Simulation summary

* rhombohedral molybdenum disulfide: GFN1-xTB (tight binding) (remark: doubtful: it relaxed to a cell whose proportions differ from the given one's by over 8%) V/N 17.8 Å^3/atom; vs expt.: volume = 17.73 Å³/atom (diffraction)
* TlSe-type thallium indium ditelluride, biaxially strained by +1% in the (110) plane: LDA energy difference ΔE with respect to the unstrained lattice 1.116 meV/atom, average in-plane stress (σ$_{xx}$ + σ$_{yy}$)/2 (tensile > 0) 0.608 GPa
* trigonal GeZrCSn in #156: LDA electronic DOS in a window of about ±0.2 eV centered on the Fermi energy 0.616 states/eV per atom
* YSc2GaN4 in Cm, at 16 GPa: PBEsol V/N 10.8 Å^3/atom
* orthorhombic WSiO$_{4}$ in #52: PBEsol mass density 5.909 g/cm^3, average nearest-neighbor distance 1.818 Å, unit-cell parameter a 5.310 Å, unit-cell parameter b 11.55 Å, c 5.058 Å, average distance from the Si site to its 4 nearest neighbors 1.840 Å
* monoclinic Ni$_{3}$Co$_{5}$Fe$_{8}$ in #10: PBEsol electronic DOS in a window of about ±0.4 eV centered on the Fermi energy 0.971 states/eV per atom, spin polarization near the Fermi level -65.74 %, highest spin magnetic moment among all atomic sites 2.771 Bohr magnetons
* orthorhombic PbSnCs$_{2}$Br$_{3}$Cl$_{3}$ in #47: PBEsol calculated band gap E$_{g}$ 0.83 eV
* orthorhombic ordered Sc$_{0.5}$Ga$_{0.5}$N in #59, in the unit cell of ScInN$_{2}$: HSE03 calculated band gap E$_{g}$ 2.01 eV
* Ge2CN4 in Aea2: MACE-MPA-0 (machine-learned potential) V/N 15.8 Å^3/atom
* tetragonal ZrSi$_{4}$C$_{5}$ in #82: HSE06@PBE calculated band gap E$_{g}$ 2.58 eV
* SnO, sheet: r2SCAN unit-cell parameter a 3.777 Å, average nearest-neighbor distance 2.225 Å, thickness between the outermost atoms 2.354 Å, shortest Sn–X distance (X in the first shell) 2.225 Å, maximum distance from Sn to its first-shell neighbors 2.225 Å
* rhombohedral CuMn$_{5}$Se$_{6}$ in #148: PBE (remark: not the ground state) unit-cell parameter a 6.636 Å, mass density 6.013 g/cm^3, average nearest-neighbor distance 2.646 Å
* NaSb in P63/mmc, started as NiAs type: PBE+D3 calculated band gap E$_{g}$ 0.00 eV; vs expt.: NaSb (P21/c): band gap = 0.82 eV
* W3TaS2Se6 in Pm: PBE+D3(BJ) average distance from the Ta site to its 6 nearest neighbors 2.530 Å
* rhombohedral AgCo$_{3}$Nb$_{2}$ in #166: PET-OMat-S (machine-learned potential) V/N 14.1 Å^3/atom
* Pb2HfTaO6 in P4/mmm, +1% biaxial strain in the (001) plane, other dimensions held: PET-OMAD-S (machine-learned potential) energy difference ΔE with respect to the unstrained lattice 3.588 meV/atom, average in-plane stress (σ$_{xx}$ + σ$_{yy}$)/2 (tensile > 0) 4.146 GPa